Computed values

Experiment gives unstrained SiC (P63mc) a volume of 10.34 Å³/atom (diffraction). With PET-OMat-S+D3(BJ) (machine-learned potential), we obtain for 2H-SiC [P63mc, No. 186] (-2.25% biaxial strain in the (10-10) plane) a volume of 9.9 Å³ per atom.
Experimentally, HfRu (Pm-3m) has a volume of 16.90 Å³/atom (diffraction). With DFT-PBEsol, we obtain for B2 HfRu [Pm-3m, No. 221] a volume of 16.5 Å³ per atom.
Experiment gives NaCl (Fm-3m) a volume of 21.99 Å³/atom (293 K, diffraction). Calculations on rock-salt NaCl [Fm-3m, No. 225] with DFT-PBEsol yield a volume of 21.9 Å³ per atom.
Calculations on TiRuAgAl [I-4m2] with PET-OMat-S (machine-learned potential) yield a volume of 15.4 Å³ per atom.
Measurements on unstrained NiSi3P4 (I-42m) find a volume of 17.22 Å³/atom (diffraction). With DFT-PBEsol, we obtain for NiSi3P4 [I-42m] (-1% biaxial strain in the (001) plane) a volume of 17.1 Å³ per atom.
Calculations on CuPt [P-6m2, No. 187] with DFT-PBE yield a volume of 14.1 Å³ per atom.
With PET-MAD-S 1.6 (machine-learned potential), we obtain for SrIr2 [Fd-3m] (-3% biaxial strain in the (001) plane) a volume of 18.6 Å³ per atom.
As measured, CaSi (Cmcm) has a volume of 24.22 Å³/atom (diffraction). With PET-OMAD-S (machine-learned potential), we obtain for CrB-type CaSi a volume of 23.0 Å³ per atom.